DFT results

1. Ti3Co2PdSb3 (space group Imm2, No. 44): DFT-r2SCAN magnetic moment 0.0 μB per atom
2. MgTiGa6 (space group Fm-3m, No. 225): DFT-r2SCAN atomic volume 16 Å³/atom
3. Mn3Fe3Ta2O12 (space group P1): DFT-r2SCAN largest site-resolved magnetic moment 4.01 μ_B, saturation magnetisation μ_0M_s 0.05 T, ferromagnetic stabilization energy relative to the lowest competing magnetic order -147.4 meV per magnetic atom
4. Cs5S2Cl (space group P21/c, No. 14): HSE06 under pressure (with r2SCAN+rVV10's cells and pressures) volume deformation potential aV of the smallest direct HSE06 gap -3.71 eV
5. Heusler ScCu2In: DFT-PBE mass density 7.18 g cm⁻³, signed distance to the hull of all other phases (positive above) 0 meV per atom, E_coh per atom 3.69 eV per atom, total DOS at the Fermi energy 0.39 per eV per atom
6. SrNi2P2 (space group I4/mmm, No. 139): DFT-r2SCAN heat of formation -0.9 eV per atom
7. scheelite-type CaMoO4 (space group I41/a, No. 88): r2SCAN+U mass density 4.27 g cm⁻³, signed distance to the hull of all other phases (positive above) -185 meV per atom; vs lab value: density 4.255 g/cm³ (tetragonal, X-ray density)
8. CsVO3 (space group Pbcm, No. 57): DFT-r2SCAN atomic volume 19 Å³/atom; vs lab value: volume 19.11 Å³/atom (diffraction)
9. MgNi(OH)6 (space group P1, No. 1): r2SCAN+rVV10 mass density 3.21 g cm⁻³, signed distance to the hull of all other phases (positive above) 21 meV per atom, E_coh per atom 4.03 eV per atom
10. TiV2H6 (space group Immm): DFT-r2SCAN B0 124 GPa
11. LaRuSn (space group P4/nmm): DFT-r2SCAN mass density 7.84 g cm⁻³, signed distance to the hull of all other phases (positive above) 31 meV per atom, E_coh per atom 5.09 eV per atom, total DOS at the Fermi energy 1.11 per eV per atom
12. Li5Ni2H13 (space group P4/m): DFT-r2SCAN magnetic moment 0.0 μB per atom
13. GdBi3O4Cl4 (space group Pmm2, No. 25): r2SCAN+D3 largest site-resolved magnetic moment 6.88 μ_B, saturation magnetisation μ_0M_s 0.00 T, ferromagnetic stabilization energy relative to the lowest competing magnetic order -1 meV per magnetic atom
14. MgMn2Ni4Sn (space group P4/mmm, No. 123): DFT-r2SCAN largest site-resolved magnetic moment 3.85 μ_B, saturation magnetisation μ_0M_s 1.08 T, Fermi-level spin polarization magnitude 45 %, ferromagnetic stabilization energy relative to the lowest competing magnetic order 42 meV per magnetic atom
15. BaHgSnS4 (space group Ama2, No. 40): DFT-r2SCAN atomic volume 29 Å³/atom; vs lab value: BaHgSnS4 (Pnn2): volume 27.66 Å³/atom (diffraction)
16. LaHI2 (space group P63/mmc, No. 194): r2SCAN+rVV10 atomic volume 30 Å³/atom
17. Ni5Cu4Be3 (space group P4/mmm, No. 123): DFT-r2SCAN heat of formation -0.2 eV per atom
18. Ba2BiAt (space group P63/mmc, No. 194): r2SCAN+rVV10 magnetic moment 0.0 μB per atom
19. Cs5AuSn4 (space group Cc, No. 9): DFT-r2SCAN heat of formation -0.4 eV per atom
20. Eu2RhPd (space group P21/m, No. 11): DFT-r2SCAN calculated bandgap energy 0.0 eV
21. CsZn4As3 (space group P4/mmm, No. 123): DFT-r2SCAN atomic volume 23 Å³/atom; vs lab value: volume 23.08 Å³/atom (200 K, diffraction)
22. Ti2Mn2H (space group Imma), double counting: fixed, kelvin: 600: PBEsol+DMFT at 600 K with a fixed double counting, paramagnetic Eg (DMFT, paramagnetic) 0.0 eV, m*/m_band (DMFT) 1.6, DMFT-calculated electronic heat capacity coefficient per f.u. 19.1 mJ/(mol K²), largest screened local moment along one axis from paramagnetic DMFT 0.8 μ_B, largest equal-time local moment along one axis in DMFT 2.28 μ_B
23. Ba3HfRe2O9 (space group P4/mmm, No. 123), species: O2: DFT-r2SCAN ΔE for O2 release 5.47 eV per molecule, weight fraction released as O2 in the first step 1.4 %
24. alpha-Fe2O3 (space group R-3c, No. 167), transition: Néel: r2SCAN fit to orders Weiss temperature θ from a fit to spin-configuration energies -1798 K, magnon bandwidth from energy mapping 163 meV, magnon velocity from energy mapping 51.7 km/s; vs lab value: Curie-Weiss temperature -2000 K (hematite)
25. La2Cu2I (space group P63/mmc, No. 194): DFT-PBE atomic volume 28 Å³/atom
26. Ba2Mn3CuSb4 (space group I-42d, No. 122): DFT-PBE magnetic moment 0.4 μB per atom
27. ScHSe (space group P-6m2): DFT-HSE06 calculated bandgap energy 1.5 eV
28. BaSrBe4As4 (space group Cmmm): DFT-r2SCAN magnetic moment 0.0 μB per atom
29. KBiThS4 (space group Pmc21, No. 26): r2SCAN+rVV10 magnetic moment 0.0 μB per atom
30. Bi2HgBr4 (space group C2/m): r2SCAN+D4 mass density 6.68 g cm⁻³
31. Sc2Cr2O7 (space group C2/m): r2SCAN+U magnetic moment 0.0 μB per atom
32. NaNi2Mo2O10H3 (space group C2/m): r2SCAN+U atomic volume 11 Å³/atom